Simulation summary

At the PBE+D3(BJ) level, HfZrCl8 (space group P2) shows a G_Hill of 6.49 GPa, a Young's modulus (Voigt–Reuss–Hill average) of 16.40 GPa, a highest Gamma-point phonon wavenumber of the calculated cell of 392.5 cm-1 and an energy relative to the composition-weighted average of HfCl4 and ZrCl4 in their P2/c forms of -0.109 meV atom⁻¹.
According to AM05, monoclinic AlCuNi (space group Cm) (remark: doubtful: it includes the strain energy of another functional's geometry) has a formation energy from the elements of -0.3 eV per atom.
At the HSE06 hybrid DFT level, a sheet of Bi3SbSeSTe4 shows a calculated width of the largest electronic gap close to EF of 1.313 eV and a calculated E_LUMO − E_HOMO of 1.313 eV.
According to GGA-PBE, the (010) orthorhombic W3Ge2Si4 surface (space group Fmm2) (20.8 Å thin film) has a ⟨dNN⟩ of 2.589 Å, a vertical distance between the film's topmost and bottommost nuclei of 18.97 Å and a minimum distance between any two atoms of 2.485 Å.
At the PBE0@PBE level, the (110) zincblende AlN surface (9.3 Å thin film) shows an IP of 7.0 eV. In experiments on AlN (P63mc), the ionisation energy is 9.5 eV (air-exposed epitaxial film, unchanged after sputter and anneal, synchrotron ARUPS).
At the GGA-PBEsol level, L10 GaTi shows an average DOS within approximately ±0.4 eV of the Fermi level of 0.711 states/eV per atom.
According to PET-OMat-S+D3(BJ) (machine-learned potential), substitutional lithium on the zinc site (site 2 of 3) in trigonal Zn3MgO4 (space group P3m1) (-2% biaxial strain in the (0001) plane, 1/12 doping) has a ΔE_sub of 0.2 eV.
At the HSE06@PBE level, hexagonal CdCsBr3 (space group P6_3/mmc) shows a calculated smallest direct gap of 4.006 eV. Experiment gives it an optical gap of 4.1 eV (experimental value quoted from earlier work).